According to vdW-DF2, rock salt titanium monocarbide has a D(E) averaged from about 0.2 eV below to about 0.2 eV above EF of 0.146 states/eV per atom. According to r2SCAN meta-GGA, the neutral Ga_Sb defect (site 2 of 2) in Ga5As3Sb2 (#8) (30-atom cell, from the pure elements) has an E_form of 1.44 eV. At the r²SCAN+SOC level, a (11-20)-oriented surface of WTi3C4 (tungsten titanium carbide) (#166) (7.7 Å film) shows a work function of 4.04 eV. At the r2SCAN meta-GGA level, ZrPtGe2 (Pmn21) shows a D(E) averaged from about 0.2 eV below to about 0.2 eV above EF of 0.380 states/eV per atom. According to PET-OMAD-S (machine-learned potential), Ga3As2Sb (#44) has a heat of formation of -0.24 eV per atom. At the rev-vdW-DF2 level, a two-dimensional (2D) nanosheet of WMoSe4 (tungsten molybdenum selenide) (#59) (3 layers) shows an E_vac − E_VBM of 5.14 eV. At the DFT (PBEsol) level, a (001)-oriented surface of SnSi3 (tin silicide) (#51) (11.4 Å film, hydrogen-capped) shows a film thickness t between the outermost non-hydrogen atom centers of 9.881 Å and a minimum interatomic distance excluding H atoms of 2.341 Å. At the DFT-LDA level, the (110) surface of AgAl3 (P2/c) (14.3 Å film) (remark: doubtful: it includes the strain energy of another functional's geometry) shows a surface energy γ of 1.13 J m⁻². At the r²SCAN+D4 level, a sheet of Bi4SeS5 (Pm) (1 layer) shows a calculated Eg of 1.35 eV. At the revTPSS level, the Cd2PI(11-20) surface (#156) (6.5 Å film) shows a calculated Eg of 1.74 eV. According to DFT-LDA, the neutral Zn_i defect in Mg3ZnO4 (magnesium zinc oxide) (#187) (32-atom cell, from the pure elements) (remark: doubtful: it includes the strain energy of another functional's geometry) has an E_form of 4.49 eV. According to CHGNet 0.3.0 (machine-learned potential), a (11-20)-oriented surface of LuYO3 (lutetium yttrium oxide) (#156) (3.6 Å film) has a surface energy γ of 1.03 J m⁻². At the DFT (PBE) level, the neutral v_P defect in niobium phosphide (NbP) (#109) (36-atom cell, Nb-rich) (remark: doubtful) shows an E_form of 1.93 eV. At the DFT (PBE) level, ScNbB2 (scandium niobium boride) (#31) shows a cell length a of 3.162 Å, a length of lattice vector b of 6.475 Å, a unit cell dimension c of 4.772 Å, a crystallographic density Dx of 5.422 g/cm³, an average nearest-neighbour interatomic distance of 2.145 Å and a separation of the closest pair of atoms of 1.849 Å. According to DFT (PBE), the S_N defect in chromium mononitride (CrN) (#139) (1 in 16) has a cell length a of 2.961 Å, a unit cell dimension c of 4.162 Å, a mean distance between the dopant and its 6 nearest neighbours of 2.297 Å and an atomic volume change ΔΩ/Ω0 of 3.158 %. According to DFT (PBE), the In_Sn defect (next to 4 Ge) in Sn2SiGe3 (#156) (1 in 8) has a cell length a of 4.232 Å, a unit cell dimension c of 10.50 Å, a mean distance between the dopant and its 4 nearest neighbours of 2.623 Å and an atomic volume change ΔΩ/Ω0 of -0.215 %. At the PET-OMat-S (machine-learned potential) level, Ni4Si3Ge (Pm) shows a VRH shear modulus G of 58.65 GPa, an isotropic Young's modulus in the Voigt–Reuss–Hill (VRH) scheme of 156.3 GPa, a maximum zone-centre vibrational frequency of the computational cell of 393.2 cm⁻¹, an excess enthalpy over a mechanical mixture of Pnma NiGe and Pnma NiSi of 10.68 meV atom⁻¹, a ν (Hill average) of 0.333 and an aggregate compressional wave velocity VP of 5.995 km s⁻¹. Measurements on GeS (Pnma) find a band gap of 1.6 eV (nanostructure, 60 layers, absorption edge). At the HSE06@PBE level, a two-dimensional (2D) nanosheet of alpha-germanium monosulfide (2 layers) shows a calculated Eg of 2.03 eV. At the DFT-LDA level, a neutral S vacancy in In2SiS (R3m) (28-atom cell) shows an average outward movement of the atoms coordinating the defect site of -0.544 Å and a greatest distance moved by any host atom of 1.204 Å. At the PBE+D4 level, the intermetallic SrGa2In2(010) surface (#44) (4.9 Å film) (remark: doubtful: it includes the strain energy of another functional's geometry) shows a surface energy γ of 0.69 J m⁻². Experimentally, the (110) surface of LaB6 (Pm-3m) has a work function of 2.65 eV (single crystal, (110) face, 300 K, field-emission retarding potential). At the DFT (PBEsol) level, the (110) surface of LaB6 (Pm-3m) (11.7 Å film) shows a work function of 5.00 eV. At the SevenNet-0 (machine-learned potential) level, Al2Ga2Sc3LuO12 (#146) shows a C44 of 75.80 GPa and a maximum zone-centre vibrational frequency of the computational cell of 687.5 cm⁻¹. At the DFT (PBE) level, the C38-type manganese aluminum germanide(100) surface (9.7 Å film) shows a D(E) averaged from about 0.2 eV below to about 0.2 eV above EF of 0.537 states/eV per atom, a spin polarization near the Fermi level of -11.46 % and a largest on-site spin moment of 2.697 Bohr magnetons. According to DFT (PBE), a (10-10) thin film of zinc(II) oxide (ZnO) (about 14 Å thick, with Mg for the outermost Zn) has an EA of 3.95 eV.